Calculated properties

Zr3S2Se4 (R3), under an applied pressure of 1 GPa by vdW-DF3-opt1 → calculated smallest direct gap 1.038 eV
Sc2GeO5 (Cmc2_1) by HSE06 hybrid DFT → calculated smallest direct gap 5.456 eV
YGa4AlN6 (P3m1) by DD-PBE0 → calculated smallest direct gap 3.187 eV
Na2SrMgBi2 (P-4m2) by r2SCAN meta-GGA → calculated smallest direct gap 0.669 eV
SrZrBi2O8 (C2/m) by HSE06 hybrid DFT → calculated smallest direct gap 1.695 eV, hole mass (harmonic mean over directions) 2.542 m_e, shear modulus (Hill average) 66.82 GPa, Young's modulus (Hill average) 174.2 GPa, Poisson's ratio (Hill average) 0.303, longitudinal speed of sound in a polycrystal 5.804 km/s
CaZn3Se4 (P-43m) by DD-r2SCANH → calculated smallest direct gap 2.753 eV
BaSr2ZnSi2O8 (P-3m1) by HSE06 hybrid DFT → calculated smallest direct gap 6.458 eV
Li2ScBiTe4 (P2/m) by rMS-RPBEl → calculated smallest direct gap 1.584 eV
ordered Si0.5Ge0.5 (P-3m1), under biaxial strain of -0.75% in the (0001) plane by M05 → calculated smallest direct gap 1.769 eV
Ga5AlP6 (P3m1) by DD-RSH-CAM → calculated smallest direct gap 2.690 eV
c-zirconium(IV) nitride, (001)-plane biaxial strain: +2%, cell clamped out of plane by r2SCAN meta-GGA → calculated smallest direct gap 1.057 eV; vs measured: unstrained Zr3N4 (cubic (c-Zr3N4), I-43d): band gap 1.6 eV
InAlPSb (Pmm2), under an applied pressure of 1 GPa by HSE06 hybrid DFT → calculated smallest direct gap 0.918 eV
SrCaAsCl (R3m) by DD-r2SCANH → calculated smallest direct gap 2.593 eV
K3AuC4N4 (R3c) by HSE06 hybrid DFT (remark: doubtful: the cell isn't fully relaxed) → calculated smallest direct gap 5.786 eV
Ca3Mg2Cu2As4 (P-3m1) by DSH → calculated smallest direct gap 1.659 eV
ordered Si0.75Ge0.25O2 (Pmmm) by AM05 → calculated smallest direct gap 4.123 eV
In2Ga2PSb3 (Cm), at 1.5 GPa by B1WC → calculated smallest direct gap 0.749 eV
CsAgPo (P4/nmm), under biaxial strain of +2% in the (001) plane by r2SCAN meta-GGA → calculated smallest direct gap 0.877 eV
ordered Si0.2Ge0.8 (R3m) by r2SCAN meta-GGA → calculated smallest direct gap 0.744 eV; vs measured: Si0.2Ge0.8 (hexagonal (lonsdaleite, 2H) random alloy, P63/mmc): band gap 0.57 eV (nanostructure, 4 K, photoluminescence)
Ca2La2Ag2SeS5 (Cm) by HSE06 hybrid DFT → calculated smallest direct gap 1.771 eV
Zn3SeTe2 (P6_3mc) by DFT (PBEsol) → calculated smallest direct gap 0.558 eV
ordered In0.8Al0.2Sb (I-4) by AK13 → calculated smallest direct gap 0.692 eV
Ga2AlP3 (P3m1), under biaxial strain of +2% in the (0001) plane by DFT (PBEsol) → calculated smallest direct gap 1.441 eV
silicon tetrabromide (SiBr4) (I-43m) by HSE06+D3 → calculated smallest direct gap 5.622 eV